Calculated properties

When Bi$_2$Ge$_2$Se$_5$ in R3m is calculated with rVV10, the bulk modulus B$_0$ is 35 GPa. When δ-HfN (under biaxial strain of +2% in the (111) plane, other dimensions fixed) is calculated with PBEsol, the room-temperature resistivity is 13.4 uOhm cm. As measured, unstrained HfN (Fm-3m) has a resistivity of 33 μΩ cm (295 K, handbook value). We ran HSE06 on BaMo$_2$O$_8$Sr in Pm and found that its formation enthalpy is -2.50 eV/atom. We ran HSE06 on Al$_3$GaMo$_4$Zr$_4$ in Amm2 ((001) plane strained biaxially by +1.2%) and found that its near-Fermi-level density of states (DOS, window half-width ≈ 0.4 eV) is 0.416 states/eV per atom and its half-trace of the in-plane stress tensor (compression negative) is 3.737 GPa. We ran PET-MAD-S 1.6 (machine-learned potential) on K2NbF4 in I4/mmm and found that its volume per atom is 17.3 Å3/atom. When BaLa$_4$Mg$_2$O$_{10}$Sr in I422 is calculated with r2SCAN+D3(BJ)-ATM, the computed lowest direct band-gap energy E$_{dir}$ is 4.030 eV. We ran r2SCAN on Au2Ag3 in Immm (remark: without LO-TO splitting) and found that its highest-frequency Γ mode without LO–TO splitting is 149 1/cm. We ran r2SCAN on As$_2$GeHg$_2$P$_2$Sn in C2 and found that its highest phonon frequency at q = 0 for the cell used in the calculation is 336.5 1/cm and its mixing enthalpy with respect to I$\bar{4}$ Hg$_2$SnGeP$_4$ and I$\bar{4}$ Hg$_2$SnGeAs$_4$ is 5.463 meV atom⁻¹. When MgPtSn in F-43m is calculated with RPA@r2SCAN, the formation enthalpy is -0.69 eV/atom. We ran rVV10 on F$_2$O$_3$Te$_2$ in P$\bar{1}$ ((001) plane strained biaxially by -1%) and found that its strain energy per atom is 0.783 meV atom⁻¹ and its half-trace of the in-plane stress tensor (compression negative) is -0.883 GPa. We ran LDA on Nb2V2GeSi in P4mm and found that its computed band gap is 0.00 eV. We ran r2SCAN on AgAl$_3$As$_2$Te$_2$ in P$\bar{4}$m2 ((100) plane strained biaxially by +1.6%) and found that its lattice parameter c is 12.61 Å, its mass density is 4.535 g/cm^3, its average nearest-neighbour interatomic distance is 2.569 Å, its distance from silver to the closest atom in its first coordination shell is 2.802 Å, its first-shell Ag bond distance (max.) is 2.812 Å and its strain perpendicular to the (100) plane is -0.999 %. We ran MS1 on Cu$_2$Sr in I4$_1$/amd and found that its formation enthalpy is -0.02 eV/atom. We ran N12 on Al$_4$AsBi$_3$ in Pmm2 and found that its volume per atom is 29.2 Å3/atom. We ran PBEsol on Al$_5$AsSb$_4$ in Imm2 and found that its formation enthalpy is -0.17 eV/atom. We ran PBEsol on Al4NP3 in R3m and found that its volume per atom is 17.8 Å3/atom.